Computed values

In the lab, B2O3 (P3121) shows a volume of 9.05 Å³/atom (diffraction).
Q: What does GGA-PBE give for B2O3 [I-42d, No. 122]?
A: The average volume per atom is 22.3 A^3/atom.

Q: What does r2SCAN+D4 give for As3OS5I [P-1, No. 2]?
A: The average volume per atom is 27.8 A^3/atom.

Q: What does r2SCAN+D4 give for NSOF5 [P-1, No. 2]?
A: The average volume per atom is 14.2 A^3/atom.

Q: What does GGA-PBE give for Ti2B2N [R-3m, No. 166]?
A: The average volume per atom is 9.0 A^3/atom.

In experiments on MnLi2O3 (C2/m), the volume is 8.24 Å³/atom (diffraction).
Task: estimate the r2SCAN+U+rVV10 result for layered MnLi2O3 [C2/m, No. 12].
Answer: average volume per atom 8.1 A^3/atom

Measurements on TiO (C2/m) find a volume of 10.80 Å³/atom (diffraction).
Q: What does r2SCAN+U give for monoclinic TiO?
A: The average volume per atom is 11.1 A^3/atom.

In experiments on Ba2FeWO6 (Fm-3m), the volume is 13.46 Å³/atom (diffraction).
Q: What does r2SCAN+U give for Ba2FeWO6 [I4/mmm]?
A: The average volume per atom is 13.7 A^3/atom.

Q: What does r2SCAN+U give for layered perovskite MnK2F4?
A: The average volume per atom is 16.4 A^3/atom.